DFT (r2SCAN) run on enargite-type Cu₃SbS₄ finished: E_form = -0.30 eV/atom; vs measured: Cu3SbS4 (I-42m): formation enthalpy = -248 kJ/mol (powder, 298 K, EMF)
DFT (r2SCAN) run on Zn2ScTi2TaO10 in Pmmn finished: E_form = -2.92 eV/atom
DFT (r2SCAN) run on RbHf₂Ti₂N₅ in R3̄m finished: E_form = -1.64 eV/atom
DFT (r2SCAN) run on Li₂Ca₂MgSn₂Te₆ in R3m finished: E_form = -1.08 eV/atom
DFT (r2SCAN) run on LiMg4CrF12 in P21212 finished: E_form = -3.60 eV/atom
DFT (PBEsol) run on Ti₃MoGa₄ in I4/mmm finished: E_form = -0.41 eV/atom
r2SCAN+rVV10 run on CsLi3Ba4As3 in P-6m2 finished: E_form = -0.95 eV/atom
DFT (r2SCAN) run on La₁₆MnIr₁₅O₄₈ in P1̄ finished: E_form = -2.28 eV/atom
DFT (r2SCAN) run on HfRh6Ga5 in Cmmm finished: E_form = -0.81 eV/atom
r2SCAN+U run on CsCu₃Co₄Ge₂O₁₂ in P321, no spin finished: E_form = -1.40 eV/atom
r2SCAN+rVV10 run on ordered In₀.₃₇₅Ga₀.₃₇₅Al₀.₂₅As in I4̄3m finished: E_form = -0.44 eV/atom
hybrid DFT (HSE06) run on Ca₃GeS₄ in Pmmn finished: E_form = -1.75 eV/atom
DFT (r2SCAN) run on YScBe₇ in R3̄m finished: E_form = -0.11 eV/atom
DFT (r2SCAN) run on Pb₄Hf₉N₆ in R3̄m finished: E_form = -1.18 eV/atom
DFT (PBEsol) run on Ta2MoHg in P4/nmm finished: E_form = 0.15 eV/atom
r2SCAN+rVV10 run on TeSeO4 in Ima2 finished: E_form = -0.95 eV/atom
DFT (r2SCAN) run on ordered Rb₀.₅K₀.₅Pd₂ in F4̄3m finished: E_form = 0.01 eV/atom
DFT (r2SCAN) run on MgCo₈Al₇ in Pm3̄m finished: E_form = -0.43 eV/atom
r2SCAN+rVV10 run on Bi₇InS₁₂ in Pm finished: E_form = -0.47 eV/atom
r2SCAN+D4 run on Pr7O8Te2 in R-3m finished: E_form = -3.15 eV/atom
HSE06+D3 run on NiMo₁₃S₂₆ in R3 finished: E_form = -0.94 eV/atom
r2SCAN+rVV10 run on PbSn6GeTe8 in Fm-3m finished: E_form = -0.27 eV/atom
r2SCAN+rVV10 run on Ca₃Mg₂Te₅ in P6₃/mmc finished: E_form = -1.53 eV/atom
r2SCAN+rVV10 run on SrGaPO in R3m finished: E_form = -1.81 eV/atom
r2SCAN+rVV10 run on Cs₂Sn₂S₃ in C2/c finished: E_form = -0.94 eV/atom
r2SCAN+rVV10 run on Cs5La12Ga18Ge10 in Pmm2 finished: E_form = -0.71 eV/atom
DFT (PBEsol) run on Hf₇N in P6₃/mmc finished: E_form = -0.48 eV/atom
DFT (r2SCAN) run on La₂Y₅Hf₆N₁₅ in C2/m finished: E_form = -1.87 eV/atom
r2SCAN+rVV10 run on InBi in P4/nmm finished: E_form = -0.03 eV/atom
DFT (r2SCAN) run on ThCu in Cmcm finished: E_form = -0.12 eV/atom
DFT (r2SCAN) run on La₃CBi in Cmmm finished: E_form = -0.65 eV/atom
r2SCAN+rVV10 run on Na₅WSbSe₈ in Pnc2 finished: E_form = -0.82 eV/atom